DFT results

tetragonal KCu2BN2 (space group I4/mmm) / PET-OMat-S (machine-learned potential) / volume per atom: 12 A^3/atom
monoclinic Na2Sb2TeSe3 (space group Pm), (001) in-plane biaxial strain of -3% / DFT (PBEsol) / volume per atom: 26 A^3/atom
tetragonal Zr3Si5C8 (space group P-4), (100) in-plane biaxial strain of +0.5% / DFT-LDA / volume per atom: 12 A^3/atom
tetragonal CuBiOTe (space group P4/nmm), [001] axis strained uniaxially by +3% / DFT (PBE) / volume per atom: 20 A^3/atom
WZ AlAs / r2SCAN meta-GGA / volume per atom: 23 A^3/atom [lab value: AlAs (F-43m): volume 22.67 Å³/atom (diffraction)]
hexagonal Hf5GaSn3 (space group P63/mcm), [1-100] axis strained uniaxially by -1.5% / MACE-MPA-0 (machine-learned potential) / volume per atom: 21 A^3/atom
triclinic Li2NiW2O8 (space group P-1), (010) in-plane biaxial strain of +2% / PET-OMat-S (machine-learned potential) / volume per atom: 11 A^3/atom [lab value: unstrained Li2NiW2O8 (P-1): volume 10.34 Å³/atom (diffraction)]
hexagonal NiSe (space group P63/mmc) / PET-OMat-S (machine-learned potential) / volume per atom: 15 A^3/atom [lab value: volume 15.51 Å³/atom (diffraction)]
trigonal ScGa3Al2P6 (space group P3m1) / PET-MAD-S 1.6+D3(BJ) (machine-learned potential) / volume per atom: 21 A^3/atom
KI (space group Fm-3m), at 8 GPa / SCAN / volume per atom: 33 A^3/atom [lab value: KI (Fm-3m) at ambient pressure: volume 43.78 Å³/atom (diffraction)]
SnSi2O6 (space group C2), at 6 GPa / PET-OMat-S (machine-learned potential) / volume per atom: 13 A^3/atom
monoclinic AlIn2N3 (space group Cc) / DFT-LDA / volume per atom: 13 A^3/atom
orthorhombic Ga2AlAs3 (space group Imm2), (001) in-plane biaxial strain of +4.5% / PET-OMat-S (machine-learned potential) / volume per atom: 25 A^3/atom
cubic Zr3Sc (space group Pm-3m) / MACE-MPA-0 (machine-learned potential) / volume per atom: 23 A^3/atom
triclinic LiBiV4O12 (space group P-1) / LDA+U / volume per atom: 11 A^3/atom
hexagonal BaZnCO3F2 (space group P63/m), (10-10) in-plane biaxial strain of -3% / DFT (PBEsol) / volume per atom: 12 A^3/atom [lab value: unstrained BaZnCO3F2 (P63/m): volume 12.56 Å³/atom (diffraction)]
cubic Ni3AlC (space group Pm-3m) / r2SCAN meta-GGA / volume per atom: 10 A^3/atom
tetragonal Sr2CaTi2O7 (space group I4mm), [001] axis strained uniaxially by +0.75% / MACE-MPA-0 (machine-learned potential) / volume per atom: 13 A^3/atom
tetragonal Ba2HgFeS4 (space group P4/mmm), (110) in-plane biaxial strain of -0.5% / DFT (PBEsol) / volume per atom: 27 A^3/atom
trigonal ordered W0.5Mo0.5Se2 (space group P-3m1) / GFN1-xTB (tight binding) / volume per atom: 19 A^3/atom
trigonal ordered Ge1.5Si0.5C (space group P3m1), under 4 GPa / GFN1-xTB (tight binding) / volume per atom: 17 A^3/atom
tetragonal Sr2IrNiO6 (space group I4/m) / PET-OMat-S (machine-learned potential) / volume per atom: 13 A^3/atom
rhombohedral MnSe (space group R-3m) / DFT (PBE) / volume per atom: 20 A^3/atom [lab value: MnSe (P63mc): volume 24.70 Å³/atom (diffraction)]
rhombohedral MoTeSe (space group R3m) / r2SCAN+rVV10 / volume per atom: 23 A^3/atom
rhombohedral ordered HgS0.5Te0.5 (space group R3m), [11-20] axis strained uniaxially by +0.75% / optB88-vdW / volume per atom: 32 A^3/atom
Al6NP2As3 (space group P3m1) / MACE-MPA-0 (machine-learned potential) / volume per atom: 20 A^3/atom
tetragonal Cu2CdTiTe4 (space group I-42m), [110] axis strained uniaxially by -1% / PET-MAD-S 1.6 (machine-learned potential) / volume per atom: 29 A^3/atom
wurtzite AlN, (10-10) in-plane biaxial strain of +1.6% / MEAM (force field) / volume per atom: 11 A^3/atom [lab value: unstrained AlN (P63mc): volume 10.43 Å³/atom (diffraction)]
B2 RuAl (space group Pm-3m), -1% biaxial strain in the (001) plane / DFT (PBEsol) / volume per atom: 13 A^3/atom [lab value: unstrained RuAl (Pm-3m): volume 13.39 Å³/atom (diffraction)]
PbSn2C3 (space group P3m1), -2% uniaxial strain along [0001] / DFT (PBEsol) / volume per atom: 16 A^3/atom
tetragonal MnFe6Pt (space group P4/mmm), [110] axis strained uniaxially by +0.5% / DFT (PBEsol) / volume per atom: 12 A^3/atom
monoclinic Ga5Al3As2Sb6 (space group Pm), [010] axis strained uniaxially by +2.4% / DFT (PBEsol) / volume per atom: 28 A^3/atom